formula; space group; case; functional; remark; result; expt.
ordered Si0.5Sn0.5; P63mc; pressurized to 2 GPa; PBEsol; -; (V − V_0)/V_0 -2.950 %; -
Fe7CoPtNi5; P4mm; -; WC; -; "average DOS within approximately ±0.4 eV of the Fermi level 0.939 states/eV per atom; degree of spin polarisation around E_F -28.90 %; largest single-site spin moment (m_max) 2.633 μB"; -
C15 Au2Na; -; -; PBEsol; -; heat of formation -0.32 eV atom⁻¹; -
ordered Zr0.5Hf0.5Si; Pmc21; -; MACE-MPA-0 (machine-learned potential); -; "Hill shear modulus 104.0 GPa; polycrystalline Young's modulus (Hill) 254.9 GPa"; -
hexagonal YSi2; -; biaxially strained by +2% in the (0001) plane; PBEsol; -; "unit-cell parameter a 4.151 Å; unit-cell parameter c 3.836 Å; ρ_calc 4.208 g/cc; nearest-neighbor distance averaged over all atoms 2.621 Å; shortest center-to-vertex distance in the Y coordination polyhedron 3.070 Å; largest Y–ligand distance in the first coordination shell 3.070 Å"; "unstrained YSi2 (P6/mmm): a = 3.85, c = 4.14 Å (diffraction); unstrained YSi2 (hexagonal, P6/mmm): density 4.265 g/cm³ (X-ray)"
Sn2SSe; P4/mmm; -; WC; -; lowest optical phonon frequency at Γ (imaginary shown as negative) -55.67 1/cm; -
PbSi4Ge5; I-4m2; -; r2SCAN+SOC; doubtful; average DOS within approximately ±0.2 eV of the Fermi level 0.030 states/eV per atom; -
CrSBr; -; sheet, +2.4% uniaxial strain in its plane, at right angles to a shortest lattice vector, other dimensions held; HSE06; -; E_vac − E_CBM 5.49 eV; -
Ba2TiSnO6; Pmm2; uniaxial strain ∥ [001]: +1%; PBE; -; volume 14.1 Å3/atom; -
Gd2AuSn4; P-4m2; -; PBEsol; -; heat of formation -0.60 eV atom⁻¹; -
NaAlSi; P4/nmm; -; PBE; without LO-TO splitting; maximum zone-center phonon frequency (no LO-TO splitting) 394 1/cm; -
thortveitite-type In2Ge2O7; C2/m; -; HSE06@PBE; -; computed E_g^dir 3.440 eV; band gap 4.43 eV